| Crystal | Space group | System | Theory | Result | observed |
|---|---|---|---|---|---|
| Li2Co3S4 | C2/c | - | DFT (r2SCAN) | net spin moment 0.00 Bohr magnetons per atom | - |
| LiF | - | compare: elements | DFT-PBEsol | PBEsol equilibrium volume 8.04 Å³ per atom; formation energy calculated with the PBEsol functional -2.956 eV atom⁻¹ | volume = 8.17 Å³/atom (diffraction), formation enthalpy = -616 kJ/mol, or -3.19 eV/atom (298.15 K) |
| Sr2Mn2CuP2N | Immm, #71 | - | DFT (r2SCAN) | theoretical E_gap 0.47 eV | - |
| Ca2Os2Si2B | I4/mmm, #139 | - | DFT (r2SCAN) | calculated density 6.95 g/cm^3; decomposition energy ΔEd (compound minus competing phases) 104 meV per atom; crystal binding energy relative to isolated atoms 5.57 eV atom⁻¹; density of states at the Fermi level 0.39 per eV per atom | - |
| Fe3Pt | Fm-3m, #225 | - | DFT (r2SCAN) | average volume per atom 13.0 Å³ per atom | Fe3Pt (Pm-3m): volume = 12.97 Å³/atom (diffraction) |
| TlI | I-43m, #217 | - | DFT (r2SCAN) | average volume per atom 82.1 Å³ per atom | TlI (Pm-3m): volume = 36.99 Å³/atom (diffraction) |
| TlBa2NbO6 | C2/m | - | hybrid DFT (HSE06) | average volume per atom 14.8 Å³ per atom | - |
| HfGeS | P4/nmm, #129 | - | DFT (r2SCAN) | average volume per atom 17.4 Å³ per atom | volume = 17.25 Å³/atom (diffraction) |